* CaInAs [R3m]: GGA-PBE calculated energy gap 0.0 eV
* In3GaAs2Sb2 [Pmm2]: GGA-PBEsol calculated energy gap 0.0 eV
* beta-GaSe [P63/mmc], sheet, 2 layers: r2SCAN+D3(BJ) calculated energy gap 2.0 eV [experimental value: GaSe (P63/mmc): band gap 2.3 eV (film, 3 layers, 77 K, scanning tunnelling spectroscopy)]
* Fe<sub>6</sub>PtNi [P-6m2]: LDA calculated energy gap 0.0 eV
* Ca<sub>6</sub>SiGeO<sub>2</sub> [Imm2]: HSEsol calculated energy gap 0.6 eV [experimental value: Ca6SiGeO2 (alloy, Pnma): band gap 0.84 eV (diffuse reflectance)]
* ordered Mg<sub>0.75</sub>Zn<sub>0.25</sub>O [I4/mmm], (100) slab, 10.7 Å film: GGA-PBE calculated energy gap 2.3 eV
* ordered Ga<sub>0.4</sub>Al<sub>0.6</sub>Sb [Imm2], (100) slab, 4.4 Å film: SCAN calculated energy gap 1.4 eV
* rocksalt germanium monotelluride, (100) slab, 18.0 Å film: LDA (remark: doubtful: the cells may differ in a second way, such as a distortion that only some of them made, so their differences needn't come from the stated change) calculated energy gap 0.5 eV [experimental value: bulk GeTe (R3m): optical gap 0.8 eV (crystalline, approximate absorption edge, probably Burstein-shifted above the true gap)]
* Pd<sub>4</sub>TeSe<sub>3</sub>S<sub>4</sub> [P1]: GGA-PBEsol calculated energy gap 0.0 eV
* PbSe (lead(II) selenide) [Cmcm], two-dimensional structure, 4 layers: GLLB-SC calculated energy gap 1.8 eV [experimental value: bulk PbSe (phase not stated): band gap 0.27 eV (bulk)]
* Bi3SbSeTe5 [Cm], (010) surface, 4.3 Å film: LDA calculated energy gap 1.0 eV
* HfSi (hafnium monosilicide) [P6<sub>3</sub>/mmc], (11-20) slab, 9.3 Å film: GGA-PBEsol calculated energy gap 0.0 eV
* WReS<sub>4</sub> [Cm]: r2SCAN+rVV10 calculated energy gap 0.0 eV
* spinel magnesium gallium oxide [Fd-3m]: HSE06@PBE calculated energy gap 4.7 eV
* Mg<sub>3</sub>Zn<sub>2</sub>CdO<sub>6</sub> [P31m]: PBE+D3 calculated energy gap 1.3 eV
* InGaAlAs<sub>3</sub> [P3m1], (11-20) slab, 4.2 Å film: GGA-PBE calculated energy gap 1.7 eV
* GaInAsSb [P3m1], (11-20) surface, 4.3 Å film: GGA-PBE calculated energy gap 1.6 eV
* ordered Ga<sub>0.25</sub>Al<sub>0.75</sub>As [Cm], (010) slab, 8.0 Å film: r²SCAN calculated energy gap 2.0 eV [experimental value: bulk Ga0.25Al0.75As (alloy, F-43m): band gap 2.0 eV (300 K, indirect, Schottky barrier photoresponse)]
* ordered CsBr<sub>0.5</sub>I<sub>0.5</sub> [P4/mmm], (110) slab, 15.5 Å film: GGA-PBEsol calculated energy gap 3.7 eV
* InAlN2 [P3m1], (11-20) surface, 4.9 Å film: PBE0@PBE calculated energy gap 2.5 eV [experimental value: Al0.5In0.5N (alloy, wurtzite, P63mc): optical gap 2.56 eV (film, sputtered on sapphire, degenerate n-type 10^20-10^21 cm-3, Burstein-Moss shifted)]
* Janus SnSSe [P3m1], two-dimensional structure, 3 layers: HSE06@PBE calculated energy gap 1.3 eV [experimental value: SnSSe (alloy, P-3m1): band gap 1.59 eV (nanostructure, diffuse reflectance)]
* Sn<sub>3</sub>GeS<sub>6</sub>Se<sub>2</sub> [P1]: PBE0@PBE calculated energy gap 3.5 eV
* HfSiC<sub>2</sub> [P3m1], (11-20) slab, 6.7 Å film: HSE03 calculated energy gap 1.5 eV
* SnGe [C2/m], (100) surface, 5.4 Å film: GGA-PBE calculated energy gap 0.0 eV